Computed values

CrCuTeO₆ in P312; r2SCAN+U; average volume per atom: 10.5 Å³ per atom
rock-salt ZnO in Fm-3m; HSE; average volume per atom: 9.8 Å³ per atom [experiment: ZnO (P63mc): volume 11.90 Å³/atom (293 K, diffraction)]
FeCo₂Ge in P4/mmm; r²SCAN; average volume per atom: 11.7 Å³ per atom
Mg3Cd in Pm-3m; r2SCAN+rVV10; average volume per atom: 21.4 Å³ per atom
InCu₂La₂ in P4/mbm; GGA-PBEsol; average volume per atom: 23.2 Å³ per atom [experiment: volume 24.39 Å³/atom (diffraction)]
EuCu in Pnma; r²SCAN; average volume per atom: 24.8 Å³ per atom
BiSc3S6 in Pnma; r2SCAN+rVV10; average volume per atom: 21.9 Å³ per atom
GdB₃O₆ in C2/c; r²SCAN; average volume per atom: 9.8 Å³ per atom [experiment: volume 9.81 Å³/atom (diffraction)]
Zr₈O₂N₃ in R-3m; r²SCAN; average volume per atom: 14.9 Å³ per atom
ErBa₂O₃Br in P4/nmm, non-spin-polarized; r²SCAN; average volume per atom: 21.0 Å³ per atom
TcTa₇Ba₈O₁₆N₈ in P4mm; r²SCAN; average volume per atom: 14.2 Å³ per atom
BaGeS3 in P21/c; r2SCAN+rVV10; average volume per atom: 26.5 Å³ per atom
wurtzite ZnS; r²SCAN; average volume per atom: 19.6 Å³ per atom [experiment: volume 19.81 Å³/atom (diffraction)]
Ba3AuIn in Fmmm; r²SCAN; average volume per atom: 38.3 Å³ per atom
Ca2ZrTiO6 in P21/m; r²SCAN; average volume per atom: 12.0 Å³ per atom
Pt(CH₅N)₂(C₅H₆ON₃)₂·4H₂O in P-1; r2SCAN+rVV10; average volume per atom: 8.2 Å³ per atom
GdCuS2 in P21/c; r2SCAN+rVV10; average volume per atom: 18.7 Å³ per atom [experiment: volume 18.79 Å³/atom (diffraction)]
LaSn5 in Immm; r2SCAN+rVV10; average volume per atom: 27.9 Å³ per atom
Lu₂CaTe₄ in P2/m; r²SCAN; average volume per atom: 33.6 Å³ per atom
RbSbS3 in P21; r2SCAN+rVV10; average volume per atom: 29.4 Å³ per atom
AlInNb₆ in Pm-3; r²SCAN; average volume per atom: 18.1 Å³ per atom
Ni3Se8 in R-3; r²SCAN; average volume per atom: 19.4 Å³ per atom
Al₇InScLa₇O₂₄ in P1; r2SCANh; average volume per atom: 11.1 Å³ per atom
Li4Ni3Mn3W2O16 in Cm; r2SCAN+U; average volume per atom: 10.2 Å³ per atom